Computed values

With DFT-r2SCAN, we obtain for tetragonal Pd2AuCu3 [P4/mmm] a formation energy of -0.13 eV/atom.
With LAK, we obtain for LaZr2Ga2 [I4/mmm] (remark: doubtful: it includes the strain energy of another functional's geometry) a formation energy of -0.46 eV/atom.
Calculations on ZnCdO2 [P-6m2] with DFT-r2SCAN (remark: doubtful: the cell and its end members may not have kept one structure) yield a formation energy referenced to the P63/mmc phases of CdO and ZnO of 126.6 meV/atom.
When ScNi (Pm-3m) is measured, a = 3.171 Å (polycrystal, X-ray diffraction). With DFT-r2SCAN, we obtain for ScNi [Pm-3m] a density ρ of 5.529 g cm⁻³, a mean NN distance of 2.724 Å, a unit cell dimension a of 3.146 Å and an average nearest-neighbor distance at the 8-coordinate Ni site of 2.724 Å.
Calculations on monoclinic LuHfGe4 [Pm] with SevenNet-0 (machine-learned potential) yield a highest zone-center phonon frequency of the computed cell of 207.0 cm-1.
Calculations on CaMgH2N2 [Pnnm] with DFT-HSE06 yield a volume of 9.4 Å3/atom.
With rVV10, we obtain for orthorhombic ScLuTe3 [Cmc2_1] a theoretical Eg of 0.64 eV.
Calculations on orthorhombic GeSiC [Imm2] (-3% [100] uniaxial strain) with r²SCAN+rVV10 yield a near-Fermi-level density of states (DOS, window half-width ≈ 0.2 eV) of 0.151 states/eV per atom, a strain energy Es of 8.906 meV/atom and a σ (uniaxial, tension positive) of -4.938 GPa.
With DFT-HSE06, we obtain for tetragonal Ti2MoB2 [P4/mbm] a frequency of the lowest Γ-point optical mode (negative values denote imaginary frequencies) of 191.9 cm-1.
Calculations on hexagonal Zr3Au3Cu2 [P-62m] with PET-OMAD-S (machine-learned potential) yield a bulk modulus B0 of 137 GPa.
With DFT-HSE06, we obtain for C15 TaCo2 (remark: doubtful) a frequency of the lowest Γ-point optical mode (negative values denote imaginary frequencies) of -120.9 cm-1.
With mBJ, we obtain for InGaAlAs3 [P3m1] a directionally averaged hole effective mass (harmonic mean) of 0.213 m₀.
With vdW-DF-C09, we obtain for Zn3Sn2SiP6 [C2] (remark: doubtful: it includes the strain energy of another functional's geometry) a formation energy of -0.19 eV/atom.
Calculations on trigonal InGaTe2 [P3m1] with r²SCAN+D3(BJ) yield a theoretical Eg of 0.65 eV.
Calculations on PtNiGeSi [Pmc21] with DFT-HSE06 yield a near-Fermi-level density of states (DOS, window half-width ≈ 0.2 eV) of 0.172 states/eV per atom.
With vdW-DF2, we obtain for trigonal Sn5C [P3m1] a volume of 33.0 Å3/atom.